First-principles data

IrRu₄Ag (P3m1), using the IrCo₄Ag cell parameters; GGA-PBEsol; K0: 534 GPa
V2CuSi (Ama2); GGA-PBEsol; mean density of states in a window of roughly ±0.2 eV centred on EF: 0.863 states/eV per atom
RaSr2PdO5 (Immm); r²SCAN; computed band-gap energy: 0.0 eV
C₄H₃BrN₂ (P2₁/c), P = 4 GPa; r²SCAN+D3(BJ); lattice parameter a: 5.894 angstrom; cell length b: 11.76 angstrom; lattice parameter c: 6.378 angstrom; mass density: 2.612 g/cc; average nearest-neighbor distance ⟨dNN⟩: 1.240 angstrom; shortest N–neighbor distance in the first coordination shell: 1.327 angstrom [observed: C4H3BrN2 (P21/c): a = 6.137 Å (single crystal, 193 K, single-crystal X-ray diffraction, on the paper's own axes)]
KAgHgS2 (C2/m); SevenNet-l3i5 (machine-learned potential); K0: 23 GPa
LaSiO (C2/m); GGA-PBEsol; avg. NN distance at the La site (4 neighbors): 2.384 angstrom
In2Ga2P3As (Pm), +1.5% biaxial strain in the (001) plane; SevenNet-l3i5 (machine-learned potential); strain energy: 4.035 meV/atom; average in-plane stress (tensile positive): 1.761 GPa
Cu4AuSn (C2); MACE-MPA-0 (machine-learned potential); volume per atom: 15 Å³/atom
Na₄Al₃Ge (Pmm2); GGA-PBEsol; volume per atom: 22 Å³/atom
CoCuO₄ (I4₁md), P = 16 GPa; MS0; total magnetic moment per atom: 0.3 μ_B/atom
Li₂TlGaSe₄ (Aem2); r²SCAN (remark: doubtful: it includes the strain energy of another functional's geometry); relative energy E_rel (reference: I4̄ ordering): 30.57 meV/atom
In2STe2 (R-3m); GAM; mean density of states in a window of roughly ±0.2 eV centred on EF: 0.252 states/eV per atom